{"compound": "Ca1 O4 Sb2", "space_group": "C2/m", "method": "HSE06+D3(BJ)", "theoretical smallest direct gap [eV]": 4.018, "hole effective mass (harmonic mean over directions) [m_e]": 1.343}
{"compound": "Rh4Zn3Sb", "space_group": "I4/mmm", "system": "Pb substituting for Sb, 1 in 4", "method": "r²SCAN+rVV10", "substitution energy [eV]": 1.11}
{"compound": "In4AlP4Sb", "space_group": "Imm2", "method": "GGA-PBEsol", "theoretical energy gap [eV]": 0.28}
{"compound": "Ta2WGe3Si3", "space_group": "C2", "system": "(001) surface, 6.6 Å film", "method": "GGA-PBEsol", "specific surface energy [J/m2]": 2.18}
{"compound": "Ni3Bi2Te2", "system": "(001) film, about 12 Å thick (on the ordered crystal's own axes)", "method": "r²SCAN", "N(E) within ~0.2 eV of E_F [states/eV per atom]": 0.585}
{"compound": "Ca5 Ir3 O8 S4", "space_group": "Amm2", "method": "vdW-DF-cx", "N(E) within ~0.4 eV of E_F [states/eV per atom]": 0.559, "spin polarisation near the Fermi level [%]": -0.82}
{"compound": "GeSi7", "space_group": "P1", "system": "P substituting for Si (site 6 of 14), 1 in 28", "method": "MACE-MPA-0 (machine-learned potential)", "substitution energy [eV]": -0.08}
{"compound": "Fe3 Ge2 La1", "space_group": "P6_3/mmc", "system": "neutral O_i, supercell of 36 atoms", "method": "HSE", "spin polarisation near the Fermi level [%]": -17.54, "max. atomic spin moment m_s [Bohr magnetons]": 3.054}
{"compound": "Ge1 Sb2 Se2 Te2", "space_group": "Cm", "system": "S_Te (next to 3 Ge and 3 Sb), 1/12 substitution", "method": "HSE", "theoretical largest spacing between adjacent energy levels near the Fermi level [eV]": 0.248, "theoretical electronic gap between occupied and empty levels [eV]": 0.248}
{"compound": "Ge1 Si1 Ti1", "space_group": "Pm", "method": "GGA-PBEsol", "volume [Å3/atom]": 14.8}
{"compound": "Sc2BiS", "space_group": "R-3m", "system": "(11-20) surface, 3.8 Å film", "method": "HSE", "remark": "doubtful: it includes the strain energy of another functional's geometry", "specific surface energy [J/m2]": 0.71}
{"compound": "Ag1 Br3 Cl1 Cs2 Li1", "space_group": "P4mm", "method": "r²SCAN", "effective mass of electrons [m_e]": 0.35}
{"compound": "Cl6 Hg1 K2 Mn1", "space_group": "P-1", "system": "(110) facet, 3.6 Å thin film", "method": "PBEsol+DMFT", "remark": "not the ground state", "largest screened d-shell local moment in the paramagnetic phase [Bohr magnetons]": 4.863, "maximum instantaneous local moment of a d shell [Bohr magnetons]": 4.877}
{"compound": "monoclinic Cu2GeS3", "experimental value": "formation enthalpy = -213.7 kJ/mol (298 K, EMF with Cu4RbCl3I2 solid electrolyte)", "method": "r²SCAN", "ΔE_f [eV/atom]": -0.43}
{"compound": "Au1 Se3 Sr1 Y1", "system": "(010) thin film, approximately 8 Å thick, indexed in the ordered unit cell, with Te on the outermost Se sites", "method": "GAM", "ionization potential (IP) [eV]": 4.96}
{"compound": "ordered Ge0.75Si0.25", "space_group": "P3", "system": "neutral V_Si (site 3 of 3), 72-atom simulation cell, Ge-rich chemical potentials", "method": "HSE", "remark": "doubtful: it includes the strain energy of another functional's geometry", "E_f [eV]": 3.09}